As measured, InN (F-43m) has a highest zone-centre phonon of 457 cm⁻¹ (film, Raman scattering). With GFN1-xTB (tight binding), we obtain for rock-salt InN (remark: without LO-TO splitting) a highest phonon wavenumber at q = 0 (without LO–TO splitting) of 256 1/cm.
With PET-MAD-S 1.6 (machine-learned potential), we obtain for GaLi2Pd (F-43m, cubic) (remark: without LO-TO splitting) a highest phonon wavenumber at q = 0 (without LO–TO splitting) of 421 1/cm.
With CHGNet 0.3.0 (machine-learned potential), we obtain for HfLi2MoO6 (R3, rhombohedral) (remark: without LO-TO splitting) a highest phonon wavenumber at q = 0 (without LO–TO splitting) of 764 1/cm.
Calculations on NiRu (P4/mmm, tetragonal) ([001], [100] shear strain component = +1.5%) with LDA (remark: without LO-TO splitting) yield a highest phonon wavenumber at q = 0 (without LO–TO splitting) of 252 1/cm.
With MACE-MPA-0 (machine-learned potential), we obtain for ScTa (P4/mmm, tetragonal) (remark: without LO-TO splitting) a highest phonon wavenumber at q = 0 (without LO–TO splitting) of 81 1/cm.
Calculations on AlAs4Ga3 (P3m1, trigonal) (uniaxial [0001] strain of -0.75%) with GFN1-xTB (tight binding) (remark: without LO-TO splitting) yield a highest phonon wavenumber at q = 0 (without LO–TO splitting) of 334 1/cm.
As measured, CCdO3 (R-3c) has a highest zone-centre phonon of 1393 cm⁻¹ (powder, Raman at ambient conditions). With PBEsol+D3(BJ)-ATM, we obtain for otavite (CCdO3) (remark: without LO-TO splitting) a highest phonon wavenumber at q = 0 (without LO–TO splitting) of 1393 1/cm.
With PET-OMat-S (machine-learned potential), we obtain for thortveitite-type In2Ge2O7 (C2/m) (remark: without LO-TO splitting) a highest phonon wavenumber at q = 0 (without LO–TO splitting) of 953 1/cm.
With PET-OMat-S (machine-learned potential), we obtain for Al2AsSb (P3m1, trigonal) (remark: without LO-TO splitting) a highest phonon wavenumber at q = 0 (without LO–TO splitting) of 343 1/cm.
When unstrained CdSe (zincblende, F-43m) is measured, the zone-centre TO phonon is 169 cm⁻¹ (300 K). Calculations on cubic CdSe (F-43m, cubic) (uniaxial [001] strain of +3%) with revPBE+D3(BJ) (remark: without LO-TO splitting) yield a highest phonon wavenumber at q = 0 (without LO–TO splitting) of 174 1/cm.
In the lab, ZnCO3 (R-3c) at ambient pressure shows a highest zone-centre phonon of 1408 cm⁻¹ (powder, Raman). With LDA, we obtain for smithsonite (ZnCO3) (R-3c) (at 5 GPa) (remark: without LO-TO splitting) a highest phonon wavenumber at q = 0 (without LO–TO splitting) of 1472 1/cm.
Calculations on Ir3Ni2Si10 (I4/mmm, tetragonal) with PET-OMat-S (machine-learned potential) (remark: without LO-TO splitting) yield a highest phonon wavenumber at q = 0 (without LO–TO splitting) of 404 1/cm.
With PBE+D3, we obtain for STeZn2 (R3m, rhombohedral) (ε_biax = +0.8% in the (0001) plane) (remark: without LO-TO splitting) a highest phonon wavenumber at q = 0 (without LO–TO splitting) of 303 1/cm.
Calculations on a two-dimensional (2D) nanosheet of BiInSe3 (biaxial strain ε∥ = +0.8%) with CHGNet 0.3.0 (machine-learned potential) (remark: without LO-TO splitting) yield a highest phonon wavenumber at q = 0 (without LO–TO splitting) of 142 1/cm.
With PBEsol, we obtain for Pb2SnTiO6 (R3m) (remark: without LO-TO splitting) a highest phonon wavenumber at q = 0 (without LO–TO splitting) of 774 1/cm.
With PET-OMAD-S (machine-learned potential), we obtain for Mg3N3V (Cmcm, orthorhombic) (remark: without LO-TO splitting) a highest phonon wavenumber at q = 0 (without LO–TO splitting) of 841 1/cm.